DFT results

Formula	Space group	System	Method	Remark	Result	experimental value
Ru4CoAl5	P4/mmm	(110) surface, 6.3 Å film	PBEsol	-	work function 4.83 eV	-
MgScIr2Ga2(11-20) surface	No. 164	8.7 Å film	HSE12	doubtful	density of electronic states g(E) within roughly 0.2 eV on either side of the Fermi level 0.290 states/eV per atom	-
HgCrF6	R-3	-	B1WC	doubtful	calculated largest gap near EF 2.253 eV	-
Sr3PtIn3Sn2	No. 157	neutral Sn_In center, 27-atom cell	r2SCAN	-	density of electronic states g(E) within roughly 0.4 eV on either side of the Fermi level 0.329 states/eV per atom	-
CsRbOsO4(100) surface	No. 82	13.2 Å film	HSE06	-	ionization potential (IP) 4.89 eV	-
β-MoGe2	I4/mmm	-	SCAN+rVV10	-	density of electronic states g(E) within roughly 0.2 eV on either side of the Fermi level 0.157 states/eV per atom; Fermi-surface average of vF 4.213 10⁵ m/s	-
monoclinic Sr2SiO4	-	Ru_Sr center (17-fold site), 1 in 8	optB86b-vdW	doubtful: the run may have ended in a false, metastable or unconverged electronic or spin state	net spin magnetic moment per cell 2.03 μ_B; largest atomic spin magnetic moment 1.635 μ_B	-
M-type GdTaO4	C2/c	-	EV93	-	net spin moment 1.17 μB per atom	saturation moment per atom = 1.147 μB (powder, saturating magnetisation at 2 K and 9 T)
La4InTe3	I4/mmm	-	HSE12	-	density of electronic states g(E) within roughly 0.2 eV on either side of the Fermi level 0.286 states/eV per atom	-
SrLiBiTe3	P21/m	-	HSE06	-	average distance from Sr to its 10 nearest neighbors 3.580 angstrom	-
MgZrAg(110) surface	No. 129	11.6 Å film	r2SCAN	-	calculated band gap 0.00 eV	-
MgCdZnS3(100) surface	No. 44	7.9 Å film	LDA	-	calculated minimum direct band gap 2.071 eV	-